Experiment gives undoped GaN (P63mc) a band gap of 3.4 eV (bulk). When As_N in wurtzite gallium nitride (1 out of 18) is calculated with HSE06@PBE, the computed widest gap near the Fermi level is 2.336 eV and the computed gap between filled and empty levels is 2.336 eV. We ran DFT-LDA on CdCuSeSO8 (space group Cm) (remark: doubtful: it includes the strain energy of another functional's geometry) and found that its energy of mixing from Cd2SeSO8 and Cu2SeSO8 in the Amm2 structure is 8.745 meV/atom. We ran r2SCAN meta-GGA on an AgAsO2(001) slab (space group No. 5) (film thickness 12.6 Å) (remark: doubtful: it includes the strain energy of another functional's geometry) and found that its surface energy is 0.36 J/m2. When a free-standing 2D crystal of rhombohedral antimony telluride (1 monolayer) is calculated with r2SCAN+D3(BJ), the electron affinity is 4.15 eV. When V_Mo⁰ in Cr3Si-type Mo3Al (cell size N_atoms = 32) is calculated with DFT (PBE), the density of states within about 0.4 eV of the Fermi level is 0.554 states/eV per atom. When the (010) surface of orthorhombic NiGe (space group Pnma) (3.4 Å film) is calculated with DFT-LDA, the density of states within about 0.4 eV of the Fermi level is 0.647 states/eV per atom. When NiAgCu2 (space group No. 11) is calculated with DFT (PBE) (remark: doubtful: it includes the strain energy of another functional's geometry), the formation energy is 0.19 eV/atom. When H_i⁰ in TiNbCo4 (space group No. 216) (24-atom cell, chemical potentials of the pure elements) is calculated with r2SCAN meta-GGA (remark: doubtful: it includes the strain energy of another functional's geometry), the formation energy is 0.28 eV. When GaAlS3 (space group No. 8) is calculated with PBE+D3(BJ), the electron effective mass is 0.55 m_e. We ran PBE+D3(BJ) on GeSi2N4 (space group No. 6) and found that its computed widest gap near the Fermi level is 3.689 eV and its computed gap between filled and empty levels is 3.689 eV. When TaWMo2 (space group Cmm2) is calculated with DFT (PBE), the density of states within about 0.2 eV of the Fermi level is 0.444 states/eV per atom and the mean Fermi velocity is 6.853 10⁵ m/s. When Ba2CuO3 (space group No. 71) is calculated with SevenNet-l3i5 (machine-learned potential), the formation energy is -1.96 eV/atom. We ran DFT (PBEsol) on a CdAs(010) slab (space group No. 61) (film thickness 7.8 Å) and found that its ionization potential is 4.59 eV. We ran PET-OMAD-S (machine-learned potential) on a neutral Sn vacancy in SnSiGe2 (space group R3m) (28-atom cell, from the pure elements) and found that its formation energy is 1.65 eV. When Ga_Al⁰ (site 1 of 3) in Ti6GaAl5 (space group No. 12) (cell size N_atoms = 36) is calculated with DFT (PBEsol), the mean outward shift of the defect site's first shell of neighbours is -0.007 Å and the largest shift of a host atom is 0.025 Å. When Ba2ZrRuO6 (space group Fm-3m) is calculated with revPBE, the formation energy is -2.49 eV/atom. We ran HSE06@PBE on a free-standing 2D crystal of Ga2TeSe (space group No. 164) (1 monolayer) (remark: doubtful) and found that its electron affinity is 3.88 eV. We ran DFT (PBEsol) on Hg2STe (space group No. 160) and found that its formation energy is -0.16 eV/atom. We ran DFT-LDA on HfZrGe2O8 (space group I-4) (remark: doubtful: it includes the strain energy of another functional's geometry) and found that its formation energy is -2.97 eV/atom. When Mg4TeSSe2 (space group No. 121) is calculated with DFT (PBE), the formation energy is -1.14 eV/atom. When PbS (Fm-3m) is measured, the electron affinity is 4.6 eV (300 K). We ran DFT (PBEsol) on a rock-salt lead sulfide(001) slab (film thickness 14.6 Å) and found that its electron affinity is 3.63 eV. We ran r2SCAN meta-GGA on a sheet of Mo2Se3Te and found that its computed band gap is 1.41 eV. Experiment gives Cd0.25Zn0.75S (alloy, P63mc) a band gap of 3.2 eV (film, optical absorption). When the (11-20) surface of CdZn3S4 (space group P3m1) (9.8 Å film) is calculated with HSE06@PBE, the computed band gap is 3.19 eV. We ran DFT (PBEsol) on Mg3ZnO4 (space group Pm-3m) and found that its mean electronic relative permittivity is 3.713, its long-wavelength refractive index (mean over directions) is 1.927 and its birefringence (extraordinary less ordinary index) is 0.000. We ran DFT (PBEsol) on a Zn4SSe2Te(11-20) slab (space group No. 156) (film thickness 10.2 Å) (remark: doubtful: it includes the strain energy of another functional's geometry) and found that its surface energy is 0.35 J/m2. When V_Mg⁰ in magnesium oxide (space group No. 225) (32-atom simulation cell, O-rich chemical potentials) is calculated with SevenNet-0 (machine-learned potential), the formation energy is 2.51 eV. When a neutral O interstitial in TaSi2 (space group P3212) (27-atom cell) is calculated with DFT (PBEsol), the density of states within about 0.4 eV of the Fermi level is 0.286 states/eV per atom. When V_C⁰ in Si5C (space group No. 119) (30-atom simulation cell, Si-rich chemical potentials) is calculated with RPBE (remark: doubtful: it includes the strain energy of another functional's geometry), the formation energy is 2.14 eV. Measurements on TiO2 (anatase, I41/amd) find a mean surface energy of 0.74 J/m² (anhydrous surface). We ran DFT (PBE) on an anatase titanium dioxide(110) slab (space group No. 141) (film thickness 12.0 Å) and found that its surface energy is 1.09 J/m2. When V_Ge⁰ (site 1 of 2) in GeSi6 (space group No. 8) (42-atom simulation cell, Si-rich chemical potentials) is calculated with PET-OMat-S (machine-learned potential), the formation energy is 3.37 eV. When a (100) surface slab of gallium oxide (approximately 12 Å thick, with In on the outermost Ga sites) is calculated with DFT (PBE), the electron affinity is 4.48 eV. When MnAu2 (space group I4/mmm) is calculated with DFT (PBEsol), the volume is 16.0 Å³/atom.